At the DD-RSH-CAM level, Cu_{Mg} in monoclinic MgLa2PtO6 (magnesium lanthanum platinum oxide) (space group P21/c, No. 14) (1 in 4) shows a calculated widest gap near the Fermi level of 4.907 eV, a calculated gap between filled and empty levels of 4.907 eV, a net spin moment of the cell of 1 μB and a largest spin moment on one atom of 0.904 μB.
According to HSE06 hybrid DFT, Ta_{Pb} in tetragonal PbO (lead oxide) (space group P4/nmm, No. 129) (5% Ta) has a calculated widest gap near the Fermi level of 1.406 eV and a calculated gap between filled and empty levels of 0.000 eV. In experiments on undoped PbO (tetragonal alpha-PbO (litharge), P4/nmm), the band gap is 1.8 eV (single crystal, reflectivity).
At the BEEF-vdW level, S_{O} (3-fold site) in orthorhombic Zn2SnO4 (zinc tin oxide) (space group Cmmm, No. 65) (1 in 16) shows a calculated widest gap near the Fermi level of 0.541 eV and a calculated gap between filled and empty levels of 0.541 eV.
At the SOGGA level, neutral V_{Ba} in tetragonal Ba2YbTaO6 (barium ytterbium tantalum oxide) (space group I4/mmm, No. 139) (30-atom cell) (remark: doubtful; 4f levels left out) shows a calculated widest gap near the Fermi level of 3.409 eV.